Formula & Space group & Case & Method & Remark & Result & measured \\
\hline
rhombohedral LiNaNbO6Sb & R3 & - & PBE0 & - & calculated band gap 4.88 eV & - \\
InAlSb2 & P3m1 & (11-20) surface, 6.7 Å film & GGA-PBEsol & - & electron affinity 4.51 eV & - \\
rhombohedral AsIn2N & R3m & O_N, under -2% of biaxial strain in the (0001) plane (on the ordered crystal's own axes), 1 in 7 & r²SCAN & - & substitution energy -2.30 eV & - \\
(010)-oriented monoclinic GeHfO7Y2 surface & Cm & 9.3 Å film & GGA-PBEsol & - & electron affinity 2.08 eV & - \\
rhombohedral CdClHgP & R3m & - & r2SCAN+D3(BJ) & - & calculated band gap 0.00 eV & - \\
Ni & Fm-3m & (111) surface, 4.0 Å film & GGA-PBEsol & - & work function 5.20 eV & work function 5.22 eV (fcc, single crystal, (111) face, thermionic emission) \\
KSrVO4 & Pnma & Y substituting for Sr, 1 in 4 & GGA-PBE & - & lattice constant a 7.514 Å; lattice constant b 5.946 Å; lattice constant c 9.949 Å; mean distance from the doped site to its 7 nearest neighbours 2.473 Å; change in volume per atom -1.363 % & - \\
trigonal HfN4NbTi2 & P3m1 & - & r²SCAN & - & density of states within about 0.4 eV of the Fermi level 0.383 states/eV per atom & - \\
CuPt-ordered Ga2PAs & R3m & (11-20) surface, 7.8 Å film & GGA-PBEsol & - & calculated band gap 1.01 eV & bulk Ga2PAs (alloy, F-43m): band gap 2.0 eV (300 K) \\
orthorhombic GeO4Sn & Cmmm & - & GGA-PBE & - & shear modulus (Hill average) 98.82 GPa; Young's modulus (Hill average) 252.3 GPa & - \\
chalcopyrite As2CdGe & - & - & GGA-PBEsol & - & density 5.568 g/cm³; mean distance to the nearest neighbour 2.491 Å; lattice constant a 5.943 Å; lattice constant c 11.31 Å; mean distance from Ge to its 4 nearest neighbours 2.447 Å & density 5.612 g/cm³ (X-ray), a = 5.943 Å \\
orthorhombic Hf3N4Zr & Imm2 & - & r2SCAN+rVV10 & - & density of states within about 0.2 eV of the Fermi level 0.236 states/eV per atom & - \\
orthorhombic B4CdSn & Pmmm & As_Sn, 25% As & r²SCAN & - & lattice constant a 3.105 Å; lattice constant b 4.221 Å; lattice constant c 5.373 Å; mean distance from the doped site to its 12 nearest neighbours 2.751 Å; change in volume per atom 0.508 % & - \\
trigonal SSeTi & P3m1 & two-dimensional crystal, 2 layers & PBE+D3(BJ) & doubtful & work function 5.52 eV & - \\
ZrPtS2Se2 & - & sheet & r²SCAN & doubtful & ionization energy 6.14 eV & - \\
tetragonal O6SnSr2Ti & I4/m & - & GGA-PBE & - & static dielectric constant 35.5 & - \\
tetragonal Al5As4Sb & I-4 & Sn_Sb, 1 in 4 & GGA-PBEsol & doubtful: it includes the strain energy of another functional's geometry & substitution energy 1.54 eV & - \\
rhombohedral S5Sn4Te3 & R3m & - & r²SCAN & - & density of states within about 0.4 eV of the Fermi level 0.178 states/eV per atom & - \\
(11-20)-oriented trigonal PbSSeSn surface & P3m1 & 4.1 Å film & GGA-PBEsol & - & electron affinity 3.54 eV & - \\
BiSbSe3 & - & Ti_Bi in a sheet, 1 in 4 & GGA-PBEsol & doubtful & work function 4.40 eV & - \\
(11-20)-oriented lonsdaleite Ge surface & - & 10.0 Å film, hydrogen-capped & DFT-LDA & - & electron affinity 3.58 eV & - \\
(101)-oriented tetragonal In surface & I4/mmm & 12.9 Å film & PBEsol+D3(BJ)+SOC & - & work function 3.83 eV & In (I4/mmm): work function 4.2 eV (clean surface in vacuum) \\
(100)-oriented orthorhombic Al2As2In3Sb3 surface & Imm2 & 6.7 Å film & GGA-PBE & - & surface energy 0.48 J/m² & - \\
trigonal Bi2GeSb2Te7 & P-3m1 & - & rev-vdW-DF2 & - & calculated widest gap near the Fermi level 0.244 eV; calculated gap between filled and empty levels 0.244 eV & - \\
stishovite (O2Si) & P42/mnm & (110) surface plane, 15.0 Å film & HSE06@PBE & - & ionization energy 9.29 eV & O2Si (amorphous): ionisation energy 9.4 eV \\
(111)-oriented CaF2-type NiSi2 surface & - & 6.3 Å film & AM05 & - & work function 4.53 eV & NiSi2 (Fm-3m): work function 5.03 eV \\
trigonal HfSe3SnTe & P3m1 & - & r²SCAN & doubtful: it includes the strain energy of another functional's geometry & formation energy -0.83 eV per atom & - \\
GaAlN2 & P4/mmm & - & PET-MAD-S 1.6 (machine-learned potential) & - & volume 8.8 Å³ per atom & - \\
IrNiSi2 & - & (010)-oriented film, about 12 Å thick (on the ordered crystal's own axes) & GGA-PBE & - & density of states within about 0.2 eV of the Fermi level 0.352 states/eV per atom & - \\
(001)-oriented monoclinic MgPb surface & C2/m & 21.4 Å film & GGA-PBE & - & surface energy 0.36 J/m² & - \\
B2 ScAl & Pm-3m & (110) surface, 21.3 Å film & r²SCAN & - & work function 3.71 eV & - \\
AgAuPb8 & C222 & - & GGA-PBEsol & doubtful: the cell and its end members may not have kept one structure & energy of mixing from AuPb4 and AgPb4 in the Ccce structure 0.337 meV/atom & - \\